compound & symmetry & lab value & functional & atomic volume [Å^3/atom] \\
\hline
tetragonal NaCuO & I4/mmm & volume = 15.27 Å³/atom (diffraction) & r²SCAN & 15 \\
orthorhombic Ta3As2P & Imm2 & - & PBEsol & 17 \\
monoclinic Li3Mg2 & C2/m & - & MACE-MPA-0 (machine-learned potential) & 21 \\
trigonal S & P3221 & S (Fddd): volume = 25.52 Å³/atom (diffraction) & PET-OMAD-S+D3(BJ) (machine-learned potential) & 20 \\
orthorhombic MoSiO4 & Cmmm & - & PBEsol & 9 \\
monoclinic Ga3Al2PSb3As & Cm & - & PBE & 27 \\
Na2HfWO6 & R-3 & - & PBE & 12 \\
rhombohedral PdCuSi4 & R-3m & - & PBE & 16 \\
orthorhombic ZrHfO4 & Cmmm & - & MACE-MPA-0 (machine-learned potential) & 13 \\
tetragonal TaTe4 & P4/mcc & TaTe4 (P4cc): volume = 28.89 Å³/atom (diffraction) & PBEsol & 29 \\
InGa2Al3As4P2 & P1 & - & GFN1-xTB (tight binding) & 23 \\
monoclinic TiZrO4 & P21/c & - & PBE & 12 \\
trigonal Cd3STe2 & P31m & - & BLYP & 35 \\
Sr4ZrTi3O12 & Im-3m & - & rigid-ion Morse (force field) & 13 \\
monoclinic Si5C3Sn2 & Cm & - & PBE & 16 \\
hexagonal Lu8Te & P-62m & volume = 28.74 Å³/atom (diffraction) & SevenNet-0 (machine-learned potential) & 29 \\